DFT results

Calculations on an arsenic substitutional on phosphorus (next to 2 P and 2 W) in WP4 [C2/c] (1 in every 24 substituted) with PET-MAD-S 1.6 (machine-learned potential) yield a substitutional energy of 0.63 eV. Calculations on the (100) surface plane of KTlSe2 [I4/mcm] (12.0 Å slab) with SevenNet-0 (machine-learned potential) yield a surface formation energy of 0.11 J/m2. With DFT-PBEsol, we obtain for CoPd4Ni3 [P3m1] a V/N of 12.7 Å³ per atom. With DFT-PBEsol, we obtain for Mg3CuAl3Ge2 [P-62m] a DOS within ~0.4 eV of EF of 0.280 states/eV per atom. Calculations on Zr2AgAl2 [P4/mbm] with DFT-PBEsol yield a formation energy from the elements of -0.39 eV/atom. With DFT-PBEsol, we obtain for Au4GeBi2 [P2_1/m] a bulk modulus K of 84 GPa. Calculations on a niobium substitutional on copper (site 1 of 2) in enargite-type copper selenophosphate (1 in every 12 substituted) with GW (G0W0@HSE06) yield a calculated maximum gap around the Fermi energy of 0.504 eV and a calculated energy gap between occupied and unoccupied states of 0.504 eV. Measurements on undoped Cu3PSe4 (Pmn21) find a band gap of 1.35 eV (optical band gap). Calculations on a neutral vacant oxygen site (next to 2 Ni and 1 Te) in NiTeO4 [P-1] (36-atom supercell, elemental reference states) with DFT (r2SCAN) yield a formation energy E_f of 1.66 eV. Calculations on Ba6PtAu2P [R3] with DFT (r2SCAN) yield an a-axis lattice constant of 8.044 Å and a unit cell dimension c of 22.70 Å. Calculations on TaCr2S6 [P-31m] with rev-vdW-DF2 (remark: doubtful: the cell and its end members may not have kept one structure) yield a ΔH_mix relative to TaS2 (P-3m1) and CrS2 (P-3m1) of -48.44 meV/atom. Calculations on the (101) surface plane of Mg3PtAu2 [P4/mmm] (9.1 Å slab) with DFT-PBEsol yield a workfunction of 3.90 eV. Calculations on ZrFe4Si2 [P4_2/mnm] with DFT (LDA) (remark: doubtful: it includes the strain energy of another functional's geometry) yield a formation energy from the elements of -0.54 eV/atom. Calculations on a neutral lithium interstitial in Ge2STe [Cc] (32-atom supercell, elemental reference states) with hybrid DFT (HSE06) (remark: doubtful: it includes the strain energy of another functional's geometry) yield a formation energy E_f of -0.01 eV. Calculations on Ni2BiS [Pmma] with PBEsol+DMFT yield a largest paramagnetic-state d-shell local moment at long times of 0.062 Bohr magnetons, a maximum instantaneous local moment of a d shell of 0.991 Bohr magnetons and a quasi-particle mass in units of the bare band mass of 1.234. Calculations on the (001) surface plane of orthorhombic calcium metagermanate perovskite (5.3 Å slab) with HISS yield an E_vac − E_CBM of 1.85 eV. Calculations on the (11-20) surface plane of LaAgPb [P6_3mc] (9.7 Å slab) with r²SCAN+SOC yield a workfunction of 3.45 eV. Calculations on the (11-20) surface plane of CaMg6Y2 [P6/mmm] (13.5 Å slab) with DFT-PBEsol yield a DOS within ~0.2 eV of EF of 1.040 states/eV per atom. Calculations on hcp palladium with DFT (LDA) yield a calculated band-gap energy of 0.00 eV. As measured, Pd (phase not stated) has a band gap of 0 eV (a metal, no gap). Calculations on Mn16SiGe [C2/m] with r²SCAN+rVV10 yield a V/N of 10.6 Å³ per atom. With DFT (r2SCAN), we obtain for a gold substitutional on nickel in bunsenite (nickel oxide) (Au doping level: 12.5%) (remark: not the ground state) a calculated energy gap between occupied and unoccupied states of 0.000 eV. With DFT-PBEsol, we obtain for the (110) surface of HfPd4Au4 [I4/mmm] (12.2 Å film) a DOS within ~0.2 eV of EF of 0.302 states/eV per atom. Calculations on a hafnium substitutional on scandium in Sc2Pt5Ge [Pbam] (1 in every 8 substituted) with hybrid DFT (HSE06) (remark: doubtful: the cells may differ in a second way, such as a distortion that only some of them made, so their differences needn't come from the stated change) yield a DOS within ~0.4 eV of EF of 0.431 states/eV per atom. Calculations on SrFeO2Cl [C2/m] with DFT-PBEsol (remark: not the ground state) yield a min. optical phonon freq. at Γ (imag. as negative) of 75.90 cm⁻¹. Calculations on an iron substitutional on aluminum (site 1 of 7) in Co3Ni4Al7 [P4mm] (Fe doping level: 14.3%) with v2-sregTM (remark: doubtful: the cells may be in different spin or electronic states, so their differences needn't come from the stated change) yield a DOS within ~0.4 eV of EF of 0.583 states/eV per atom and a total spin moment ms of the cell of 4.598 Bohr magnetons. With hybrid DFT (HSE06), we obtain for GaP (gallium phosphide) [P4_2/mnm] a formation energy from the elements of -0.42 eV/atom. Experiment gives GaP (F-43m) a formation enthalpy of -103.2 kJ/mol (298 K, tin solution calorimetry). Calculations on SrCa2Zn8Ga [R-3m] with DFT-PBEsol yield a volumetric mass density of 5.696 g/cm^3, a mean nearest-neighbour distance of 2.756 Å, an a-axis lattice constant of 5.462 Å, a unit cell dimension c of 25.74 Å, a mean interatomic distance between zinc and its 6 nearest neighbouring atoms of 2.670 Å and a mean interatomic distance between gallium and its 6 nearest neighbouring atoms of 2.719 Å. With DFT (r2SCAN), we obtain for a tin substitutional on indium (site 3 of 5) in In5Ga3P4As4 [P3m1] (1 in every 15 substituted) a calculated maximum gap around the Fermi energy of 0.383 eV and a calculated energy gap between occupied and unoccupied states of 0.000 eV. Calculations on a chlorine substitutional on selenium (site 4 of 7) in Hf3Ta2S3Se7 [P3m1] (1 in every 21 substituted) with r²SCAN+D3(BJ) yield an a-axis lattice constant of 3.599 Å, a unit cell dimension c of 30.65 Å, an average distance from the dopant site to its 3 nearest neighbors of 2.642 Å and a change in average atomic volume of -0.457 %. Calculations on CaZn7O8 [P3m1] with DFT (r2SCAN) yield an a-axis lattice constant of 6.620 Å and a unit cell dimension c of 5.261 Å. With DFT (r2SCAN), we obtain for Ti3NbC2N2 [Pm] an a-axis lattice constant of 6.122 Å, a cell parameter along the b axis of 4.325 Å and a unit cell dimension c of 6.845 Å. Calculations on the (010) surface of MnRhP [Pnma] (3.6 Å film) with hybrid DFT (HSE06) (remark: doubtful: the result may owe much to the strain of another method's geometry) yield a net spin moment of 1.21 μB/atom. Calculations on the (100) surface of SrMgAg [P4/nmm] (6.8 Å film) with DFT-PBEsol yield a workfunction of 3.05 eV.